DFT results

* orthorhombic cesium strontium iodide [Cmcm]: DD-RSH-CAM with spin-orbit coupling calculated bandgap energy 5.95 eV
* tetragonal Y2MgGe2 [P4/mbm], (301) surface plane: DFT (PBEsol) E_surf 1.37 J/m2
* Zn2InPN4 [Pmn21]: hybrid DFT (HSE06) calculated minimum direct band gap 2.83 eV
* rhombohedral calcium titanium trioxide [R3c]: DFT (r2SCAN) V/N 11.3 Å³ per atom; vs experiment: CaTiO3 (Pnma): volume = 11.18 Å³/atom (298 K, diffraction)